First-principles data

Task: estimate the r²SCAN+rVV10 result for PbHfGe4O12 (C2/m).
Answer: volume 10.5 Å^3/atom

Task: estimate the r²SCAN+U result for V2NiPbO8 (No. 12).
Answer: shear modulus μ 46 GPa and Young's modulus (Y) 117 GPa

Task: estimate the DFT-r2SCAN result for RuSrO3 (No. 20) (remark: with most of the surface rearranged).
Answer: weighted surface energy of the Wulff shape 1.07 J/m², dominant facet family's share of the equilibrium crystal shape (ECS) area 27 %, equilibrium morphology flatness 1.1, elongation of the equilibrium crystal shape 1.24, particle sphericity from the Wulff construction 0.94 and ΔE_f (5 nm particle) -1.916 eV atom⁻¹

Task: estimate the r²SCAN+U result for MnMg20CuO24 (No. 10).
Answer: magnetization M 0.00 μ_B/atom

Q: What does r²SCAN+rVV10 give for Ca2O3 (No. 13)?
A: The mass per unit volume is 3.30 g cm⁻³, the formation energy with respect to competing phases is 37 meV/atom and the cohesive energy is 5.21 eV atom⁻¹.

Q: What does DFT-r2SCAN give for Bi2Sn2O7 (Cc)?
A: The mass per unit volume is 8.25 g cm⁻³, the formation energy with respect to competing phases is -32 meV/atom and the cohesive energy is 4.42 eV atom⁻¹.

Task: estimate the HSE06+D3 result for Ga7Zn4O4N7HF (No. 31).
Answer: calculated bandgap 2.46 eV

Q: What does DFT-HSE06 give for GaCaBaSbO6 (No. 146)?
A: The calculated bandgap is 3.19 eV.

Q: What does r²SCAN+rVV10 give for Mg6GeTe8 (No. 111)?
A: The calculated direct band gap is 1.49 eV.

Q: What does DFT-r2SCAN give for Ga7Al9SiAs15 (R3m)?
A: The mass per unit volume is 4.28 g cm⁻³, the formation energy with respect to competing phases is 32 meV/atom, the cohesive energy is 3.61 eV atom⁻¹ and the electronic density of states at the Fermi level N(E_F) is 0.17 per eV per atom.

Task: estimate the DFT-r2SCAN result for the (201) surface of ScNb2Os4Al (P4/mmm).
Answer: γ_surf 3.15 J/m²

Q: What does DFT-HSE06 give for α-V2Mg2O7?
A: The calculated direct band gap is 4.79 eV.

Task: estimate the RPBE against the same mixture relaxed again result for Sc2CuSi (Amm2) (compare: mixture).
Answer: ΔE_RPBE vs. competing-phase mixture 40 meV/atom

Task: estimate the DFT-r2SCAN result for TaHf3Si4As4 (No. 99).
Answer: K_0 141 GPa

Task: estimate the DFT-r2SCAN result for Cu3Pt2Na (No. 191).
Answer: volume 15.4 Å^3/atom

Task: estimate the DFT-r2SCAN result for Hf3N4(21-30) surface (No. 176).
Answer: γ_surf 1.42 J/m²

Q: What does DFT-r2SCAN give for a neutral Ni vacancy in TaNi2Pt (I4/mmm) (Ni-rich)?
A: The ΔE_f is 1.75 eV.

Task: estimate the r²SCAN+rVV10 result for the (110) surface of Mg2GaPN4 (Pmn21).
Answer: CBM depth below vacuum (semi-local functional) 1.37 eV and depth of the valence band maximum below the vacuum level in semilocal DFT 4.50 eV

Q: What does DFT-r2SCAN give for La5NiBi3 (P-62m)?
A: The magnetization M is 0.00 μ_B/atom.

Q: What does r²SCAN+rVV10 give for BiAgCs2Se3 (No. 198)?
A: The mass per unit volume is 5.39 g cm⁻³, the formation energy with respect to competing phases is 64 meV/atom and the cohesive energy is 3.02 eV atom⁻¹.

Task: estimate the DFT-r2SCAN result for ZrHf3AsN4Te (No. 164).
Answer: mass per unit volume 9.29 g cm⁻³, cohesive energy 6.50 eV atom⁻¹ and electronic density of states at the Fermi level N(E_F) 0.157 per eV per atom

Task: estimate the DFT-PBEsol result for perovskite-type Rh3YB (No. 221).
Answer: shear modulus μ 95 GPa and Young's modulus (Y) 248 GPa

Task: estimate the DFT-r2SCAN result for Ga2Pt5Er(001) surface (No. 139).
Answer: work function φ 4.19 eV

Q: What does DFT-r2SCAN give for W2Ni3Si (P63/mmc)?
A: The mass per unit volume is 13.17 g cm⁻³, the formation energy with respect to competing phases is 7 meV/atom, the cohesive energy is 6.06 eV atom⁻¹ and the electronic density of states at the Fermi level N(E_F) is 0.66 per eV per atom.

Task: estimate the DFT-r2SCAN result for AuScSi (No. 216).
Answer: formation energy -0.73 eV atom⁻¹

Q: What does DFT-r2SCAN give for InMg2CuS4 (No. 121)?
A: The shear modulus μ is 23 GPa and the Young's modulus (Y) is 62 GPa.

Q: What does DFT-r2SCAN give for AlCuYLi (No. 216)?
A: The volume is 17.1 Å^3/atom.

In the lab, Ga0.5Al1.5O3 (alloy, R-3c) shows a band gap of 7.88 eV (film, XPS energy-loss onset).
Q: What does DFT-r2SCAN give for ordered Ga0.5Al1.5O3 (No. 146)?
A: The calculated bandgap is 5.77 eV.

Q: What does DFT-r2SCAN give for YLaSiO4Te (No. 57)?
A: The K_0 is 117 GPa.

Q: What does DFT-r2SCAN give for Zr2Si2SbSe (No. 129)?
A: The shear modulus μ is 85 GPa and the Young's modulus (Y) is 205 GPa.

Q: What does DFT-r2SCAN give for Hg2Ag5CuPd8 (No. 139)?
A: The shear modulus μ is 39 GPa and the Young's modulus (Y) is 108 GPa.

Task: estimate the DFT-HSE06 result for Li2Cs2SeS (No. 129).
Answer: calculated direct band gap 3.45 eV, calculated electronic band gap E_g with SOC included 3.34 eV, mass per unit volume 3.91 g cm⁻³ and formation energy with respect to competing phases 36 meV/atom